crystal; symmetry; system; functional; remark; result; measured
rhombohedral BaNiCu2; R-3m; -; WC; -; E_f 0.05 eV atom⁻¹; -
wurtzite BP; P63mc; +1.6% strain along the [11-20] axis, no transverse cell relaxation; PET-OMat-S (machine-learned potential); without LO-TO splitting; ω_max(Γ) 789 cm^-1; unstrained BP (zinc blende, F-43m): highest zone-centre phonon = 794 cm⁻¹ (300 K, Raman scattering)
tetragonal AlGaS5; I-4; -; HSE06; -; lowest zone-centre optic mode frequency (negative when imaginary) -146.8 cm^-1; -
hexagonal TiPdSn; P63/mmc; -; GGA-PBEsol; -; (ρλ)_c 4.893 10⁻¹⁶ Ω m²; -
orthorhombic HfTaNbC2; Imm2; under biaxial strain of +2% in the (001) plane; optB88-vdW; -; N(E) within ~0.2 eV of EF 0.344 states/eV per atom; -
rhombohedral Ti3Te2Se; R32; -; PET-OMat-S (machine-learned potential); -; lowest zone-centre optic mode frequency (negative when imaginary) 112.5 cm^-1; -
rhombohedral LuRhH6; R-3m; -; mTASK; -; hole effective mass (harmonic mean over directions) 0.308 m_0; -
monoclinic VP4; C2/c; under biaxial strain of -2.4% in the (100) plane; r²SCAN; without LO-TO splitting; ω_max(Γ) 514 cm^-1; -